First-principles data

DFT (r2SCAN) gives GaAuF4 (Cmmm, no. 65) (remark: doubtful) a direction-averaged hole mass m_h (harmonic mean) of 1.843 mₑ.

PBEsol+U gives MnSe (manganese selenide) (R-3m, no. 166) (-1% biaxial strain in the (0001) plane) a net spin moment of 0.00 μB per atom.

LDA+SOC predicts that VTi (Cmmm, no. 65) (on the lattice of TiNb) has an electronic DOS g(E_F) of 2.523 states/eV per atom, an average Fermi velocity of 2.500 10⁵ m/s and a largest on-site spin moment of 0.000 μ_B.

revPBE gives Nb2O5 (niobium pentoxide) (P2/m, no. 10) (remark: doubtful: it includes the strain energy of another functional's geometry) an energy relative to the I4/mmm phase of -45.40 meV atom⁻¹.

PET-MAD-S 1.6 (machine-learned potential) predicts that Pb5S2Te3 (I4/mmm) has a lowest zone-centre optic mode frequency (negative when imaginary) of -83.85 cm-1.

DFT-PBE predicts that ordered Hf0.5Ti0.5O2 (P-421m, no. 113) (-2.4% biaxial strain in the (110) plane) (remark: doubtful) has a strain energy of 25.40 meV atom⁻¹.

PET-MAD-S 1.6 (machine-learned potential) gives ordered Sn0.25Ge0.75O2 (Pmmm, no. 47) (-1.5% biaxial strain in the (001) plane) a cell volume per atom of 9.8 Å3/atom.

DFT-PBE gives Zn3InScO6 (R3m) (on the lattice of Zn3InAlO6) an average nearest-neighbour interatomic distance of 1.968 angstrom and an avg. NN distance at the Sc site (5 neighbors) of 1.985 angstrom.

DFT (r2SCAN) gives W2Ta2Se5Te3 (P3m1, no. 156) (-2.25% biaxial strain in the (0001) plane, other dimensions held) (remark: doubtful: the average over energy may be far from the value at the Fermi level itself, and can even change the other way) a N(E) within ~0.4 eV of E_F of 0.430 states/eV per atom.

SevenNet-0 (machine-learned potential) gives BaTiCO (P3m1) (remark: doubtful: it relaxed to a cell whose proportions differ from the given one's by over 8%) a cell volume per atom of 18.5 Å3/atom.

hybrid DFT (HSE06) predicts that CdHgZnS3 (P3m1) has a calculated band gap of 1.16 eV.

DFT-PBEsol predicts that Fe4Ru (Fmmm, no. 69) (+3.6% shear strain between [001] and [100]) has a N(E) within ~0.2 eV of E_F of 0.970 states/eV per atom, a DOS spin polarization near E_F of 14.02 %, a largest on-site spin moment of 2.366 μ_B, a strain energy of 6.627 meV atom⁻¹ and a shear stress τ of 5.063 GPa.

DFT (r2SCAN) predicts that alpha-silicon nitride (+2.4% uniaxial strain along [0001]) has a calculated band gap of 5.22 eV. Experimentally, unstrained Si3N4 (P31c) has an optical gap of 5.6 eV (powder, diffuse reflectance edge).

vdW-DF-C09 gives L10 PdPt (-1% biaxial strain in the (001) plane) a calculated band gap of 0.00 eV.

DFT-PBE gives Ga3AuSm (I-4m2, no. 119) a net spin moment of 1.16 μB per atom.

DFT-PBE gives Pb2Co4Sr (Fmmm, no. 69) a largest on-site spin moment of 1.520 μ_B.

DFT (LDA) predicts that Ni2Co3Ge2Si3 (Cmmm, no. 65) has a N(E) within ~0.2 eV of E_F of 0.737 states/eV per atom, a DOS spin polarization near E_F of -8.93 % and a largest on-site spin moment of 0.200 μ_B.

DFT-PBEsol predicts that Sn4Cu3Au (C2/m, no. 12) (-0.8% biaxial strain in the (001) plane) has an a of 12.39 angstrom, a lattice constant b of 4.159 angstrom, a lattice parameter c of 7.245 angstrom, a mass density of 9.332 g/cm3, an average nearest-neighbour interatomic distance of 2.580 angstrom and a smallest first-neighbour distance of copper of 2.484 angstrom.

DFT-PBE gives Ni2PtFe (P-6m2, no. 187) (-2.4% uniaxial strain along [1-100]) a cell volume per atom of 12.5 Å3/atom.

DFT-PBE gives GaN (gallium nitride) a calculated lowest direct band-gap energy E_dir of 1.734 eV. Experiment gives it a band gap of 3.39 eV (bulk).

DFT (r2SCAN) gives IrZn (P63/mmc) (remark: doubtful) a N(E) within ~0.2 eV of E_F of 0.586 states/eV per atom and an average Fermi velocity of 6.442 10⁵ m/s.

DFT-PBE predicts that zinc-blende GaP (F-43m) has a static dielectric constant of 12.9. Experimentally, it has a static permittivity of 11.1 (cubic).

DFT (r2SCAN) gives InGaZnO4 (R3m) (remark: doubtful: it includes the strain energy of another functional's geometry) a formation enthalpy of -1.91 eV atom⁻¹.

WC gives Hg3Ca2Ge (R-3m, no. 166) (remark: doubtful: the k-mesh, or the interpolation on it, may be too coarse) a N(E) within ~0.2 eV of E_F of 0.472 states/eV per atom.